Computed values

Calculations on Sc2CaSe4 [Fd-3m, no. 227] with HSE06 hybrid DFT yield a theoretical energy gap of 2.61 eV.
Calculations on Hg2ZnSe2S [Cmc21] with r2SCAN+rVV10 yield a B_0 of 61 GPa.
Calculations on Na3POS3 [Cmc21, no. 36] with r2SCAN meta-GGA yield a G of 15 GPa and a Young modulus of 38 GPa.
Calculations on Sr7Ag8MgAs8O32 [Cm, no. 8] with HSE06 hybrid DFT yield a D_calc of 5.23 g/cm³ and a decomposition energy (negative if stable) of 21 meV/atom.
With r2SCAN meta-GGA, we obtain for the (11-20) surface of Y4Ti3GeO14 [R-3m] a surface energy of 1.30 J/m2.
With r2SCAN+rVV10, we obtain for BeCd3Se4 [I-42m, no. 121] an enthalpy of formation of -0.76 eV/atom.
With derived from HSE06, and from the study of doping limits (r2SCAN+rVV10, against HSE06's band edges), we obtain for MgCu2SiS4 [Pmn21, no. 31] an energy span from the hole-doping limit to the electron-doping limit of 0.92 eV.
With r2SCAN meta-GGA, we obtain for VLi7As4 [C2/c, no. 15] a mean atomic volume of 17.8 Å^3/atom.
With r2SCAN meta-GGA, we obtain for Ni9MgLu2 [R3m, no. 160] a G of 71 GPa and a Young modulus of 186 GPa.
Calculations on a zinc interstitial defect in Zr5Sc3N8 [R-3m, no. 166] with r2SCAN meta-GGA yield an E_bind (single Zn interstitial) of -7.59 eV, a single-Zn insertion potential of -3.80 V, a volume change on inserting one Zn atom of 15.7 Å^3 and a Zn-induced change in net cell magnetic moment (one atom added) of 0.00 μB.
Calculations on gallium-site nickel in GaCuTeSe [I212121, no. 24] with the study of a defect (r2SCAN+rVV10, against HSE06's band edges) yield a defect formation energy at mid-gap under the most favorable growth conditions of 0.50 eV.
With r2SCAN meta-GGA, we obtain for ZrHf5N4 [C2/m, no. 12] an enthalpy of formation of -1.53 eV/atom.
Calculations on a EuSr3O4(201) slab [Cmmm, no. 65] with r2SCAN+rVV10 yield a work function Φ of 2.26 eV.
With r2SCAN meta-GGA, we obtain for an Al16Fe3Y4(001) slab [Pm, no. 6] a surface energy of 1.37 J/m2.
With r2SCAN meta-GGA, we obtain for RhNi2Mo [Pmm2, no. 25] a mean atomic volume of 12.5 Å^3/atom.
With r2SCAN+rVV10, we obtain for perovskite AlTi3C a theoretical energy gap of 0.00 eV.
With r2SCAN+rVV10, we obtain for FeNbSb [F-43m, no. 216] a D_calc of 8.71 g/cm³, a decomposition energy (negative if stable) of -17 meV/atom and a cohesive energy E_c of 5.07 eV/atom.
Calculations on ZnGeTeO6 [P42nm, no. 102] with HSE06 hybrid DFT yield an enthalpy of formation of -1.30 eV/atom.
Calculations on a Nb2Zr3Ge3(11-22) slab [P63/mcm, no. 193] with r2SCAN meta-GGA yield a work function Φ of 3.82 eV.
Calculations on Ti3Cr2Ge3 [P63/mcm] (no spin) with r2SCAN+rVV10 yield an enthalpy of formation of -0.46 eV/atom.
Calculations on a Th5C4F(31-2) slab [C2/m, no. 12] with r2SCAN meta-GGA yield a work function Φ of 2.16 eV.
Calculations on Sc32MgSr15O64 [Fmm2, no. 42] with r2SCAN meta-GGA yield a magnetization M of 0.00 μB per atom.
Calculations on a CaTiB2O6(01-12) slab [R-3, no. 148] with r2SCAN meta-GGA yield an E_vac − E_VBM of 7.66 eV.
Calculations on a TlPdEr(11-21) slab [P-62m, no. 189] with r2SCAN meta-GGA yield a surface energy of 1.05 J/m2.
Calculations on CaS [F-43m] with r2SCAN meta-GGA yield a mean atomic volume of 31.0 Å^3/atom. When CaS (Fm-3m) is measured, the volume is 23.03 Å³/atom (diffraction).
With r2SCAN meta-GGA, we obtain for β-NiMn a G of 70 GPa and a Young modulus of 181 GPa.
With r2SCAN+rVV10, we obtain for a neutral Se vacancy in In2GeSiSe6 [P31m] (Se-rich) a formation enthalpy of 1.76 eV.
Calculations on PdNa3 [Fm-3m, no. 225] with r2SCAN meta-GGA yield a mean atomic volume of 22.8 Å^3/atom.
Calculations on Hf5Ga4 [Pnma] with r2SCAN meta-GGA yield a mean atomic volume of 19.0 Å^3/atom.
With r2SCAN, for its lowest face, we obtain for RhZn [Pm-3m] an E_surf of 1.89 J/m2 and a Φ of 4.84 eV.
With r2SCAN meta-GGA, we obtain for Ti4ZrPb5O15 [Cmm2, no. 35] a D_calc of 7.73 g/cm³, a decomposition energy (negative if stable) of 10 meV/atom and a cohesive energy E_c of 5.82 eV/atom.
Calculations on PdMgLa [P-62m, no. 189] with r2SCAN meta-GGA yield a theoretical energy gap of 0.00 eV.